Calculated properties

- GeSiO4 in Cc: HSE06@PBE calculated E_g 6.2 eV
- ferroelectric LiNbO3: PBE calculated E_g 3.5 eV; vs measured: band gap = 4.09 eV (UV absorption edge)
- GeMg4N8SiSn2 in P1: HSE06@PBE calculated E_g 3.3 eV
- Si: HSE06@PBE calculated E_g 1.2 eV; vs measured: band gap = 1.1 eV (diamond cubic)
- AlO3Sc in C2/m: PBEsol calculated E_g 4.0 eV
- Cs-I: PBE calculated E_g 0.0 eV; vs measured: band gap = 0 eV (bcc, a metal, no gap)
- Al2AsP(11-20) surface in R3m, 3.9 Å thick film: PBEsol calculated E_g 2.0 eV
- Bi2Te3 in R-3m, two-dimensional crystal, 1 layer thick: PBEsol+D3(BJ) calculated E_g 1.0 eV; vs measured: Bi2Te3 (rhombohedral tetradymite, R-3m): band gap = 0.14 eV (film, 10 layers, 300 K, ARPES)
- CoIrSi4 in P4/mmm: vdW-DF calculated E_g 0.0 eV
- BiSbI6 in P312: LDA calculated E_g 1.8 eV
- Ho3N4Y in Pm-3m: HSEsol calculated E_g 0.5 eV
- BiSb, (11-20) surface slab, thickness ≈ 9 Å: HSE06@PBE calculated E_g 0.4 eV
- GeHfO4 in Pmn21: PBE calculated E_g 3.9 eV
- δ-H2Ti(110) surface in Fm-3m, 7.7 Å thick film: BLYP calculated E_g 0.0 eV; vs measured: bulk H2Ti (Fm-3m): band gap = 0 eV (metallic, no gap)
- Co, (110) film, about 8 Å thick, with Ir for the outermost Co: r²SCAN calculated E_g 0.0 eV
- Bi2CaMg2 in P-3m1: HSE06 calculated E_g 0.9 eV
- Au3In in Pmmn, (100) surface, 9.4 Å film: PBEsol+D3(BJ) calculated E_g 0.0 eV
- AsGa: HSE03 calculated E_g 0.9 eV; vs measured: band gap = 1.43 eV (sphalerite, at Γ)
- Al4Cu3(100) surface in C2/m, 8.7 Å thick film: r²SCAN calculated E_g 0.0 eV
- S5SeSn3, two-dimensional crystal: HSE06@PBE calculated E_g 2.2 eV
- K2NiF4-type Ba2O4Sn(001) surface, 13.3 Å thick film: HSE06@PBE calculated E_g 3.9 eV
- AlLaO6Y2 in Cmc21: PBEsol calculated E_g 4.4 eV
- BaHf2O6Sr in Cmmm: HSE06@PBE calculated E_g 5.4 eV
- SnSiO4 in C2: HSEsol calculated E_g 4.3 eV
- Al2As3Ga(11-20) surface in P3m1, 6.0 Å thick film: PBE0@PBE calculated E_g 1.6 eV
- rock-salt AgCl in Fm-3m: PBE calculated E_g 0.9 eV; vs measured: band gap = 3.25 eV (rock salt, indirect)
- ZrVP in Pnma, (100) surface, 6.6 Å film: r²SCAN calculated E_g 0.0 eV
- wurtzite CdSe: HSE06 calculated E_g 1.6 eV; vs measured: band gap = 1.74 eV (300 K)
- TaSTe in I-4m2, (001) surface, 5.2 Å film: PBEsol calculated E_g 0.0 eV
- B4BrClLa2O8 in P1: r²SCAN calculated E_g 4.5 eV
- Hf2O8SiSn in I-4m2: mBJ calculated E_g 5.1 eV
- YFe2Si2 in I4/mmm, (100) surface, 9.8 Å film: PBEsol (remark: doubtful) calculated E_g 0.0 eV